Calculated properties

compound; space group; system; experiment; theory; result
Pb2SSe(11-20); P3m1; 4.2 Å thick layer; bulk PbS0.5Se0.5 (alloy, Fm-3m): band gap 0.33 eV (300 K); PBEsol; calculated band gap Eg 1.3 eV
beta-tin-type InSb(100); I-4m2; 8.7 Å thick layer; InSb (F-43m): work function 4.77 eV (300 K, photoelectric emission); PBEsol; WF 4.4 eV